First-principles data

compound & space group & case & functional & remark & result & measured \\
\hline
rhombohedral ZnMoF6 & R-3, #148 & - & BEEF-vdW & - & magnetic moment 0.2 Bohr magnetons per atom & - \\
monoclinic Cs2OsO2F4 & C2/m, #12 & [001] axis strained uniaxially by +1.2% & DFT-r2SCAN & without LO-TO splitting & highest-frequency Γ mode without LO–TO splitting 948 cm-1 & - \\
tetragonal Sc3Al2N5 & I4/mmm, #139 & - & DFT-r2SCAN & - & bulk modulus B 223 GPa & - \\
Nb2Se3 & P21/m & - & DFT-PBEsol & - & mean atomic volume 20 Å^3/atom & volume = 20.02 Å³/atom (diffraction) \\
monoclinic Ge2O3 & P21/c, #14 & - & DFT-HSE06 & - & computed smallest valence-to-conduction band gap at the same k-point 3.046 eV & - \\
trigonal Y2Pt3NiAl2 & P3m1, #156 & - & DFT (LDA) & - & mean atomic volume 17 Å^3/atom & - \\
orthorhombic Ga3NAs2 & Imm2, #44 & - & DFT-r2SCAN & - & N(E) within ~0.4 eV of EF 0.026 states/eV per atom & - \\
RuIr2CuAl4 & P4mm & - & LDA (VWN) & - & computed band gap Eg 0.0 eV & - \\
monoclinic CuAg2C3N3SeS2 & Cm, #8 & - & BLYP+U+D3(BJ) & doubtful: it includes the strain energy of another functional's geometry & excess enthalpy over a mechanical mixture of Cm CuAg2C3N3S3 and Cm CuAg2C3N3Se3 -0.630 meV atom⁻¹ & - \\
hexagonal lanthanum indium oxide & P63/mmc, #194 & - & PET-OMat-S (machine-learned potential) & - & mean atomic volume 16 Å^3/atom & LaInO3 (Pnma): volume = 13.97 Å³/atom (295 K, diffraction) \\
tetragonal CuAuHgSiSe4 & I-4, #82 & - & BEEF-vdW & - & maximum zone-centre phonon frequency ω_max of the modelled cell 365.0 cm-1 & - \\
NaSrInF6 & P312 & - & MS-PBEl & - & mean atomic volume 17 Å^3/atom & - \\
rhombohedral In5As4Sb & R3m, #160 & P = 0.5 GPa & GFN1-xTB (tight binding) & - & mean atomic volume 29 Å^3/atom & - \\
tetragonal HfV2O4 & I41/amd, #141 & - & DFT (LDA) & - & magnetic moment 0.0 Bohr magnetons per atom & - \\
trigonal Al6PSb5 & P3m1, #156 & - & PET-MAD-S 1.6 (machine-learned potential) & - & G_VRH 29.45 GPa; Hill-averaged Young's modulus 75.04 GPa; elastic stiffness constant C11 96.51 GPa; elastic stiffness constant C12 38.47 GPa; elastic stiffness constant C13 27.97 GPa; elastic stiffness constant C33 116.8 GPa & - \\
rhombohedral MnPtBr6 & R-3, #148 & - & DFT-HSE06 & - & computed band gap Eg 2.1 eV & - \\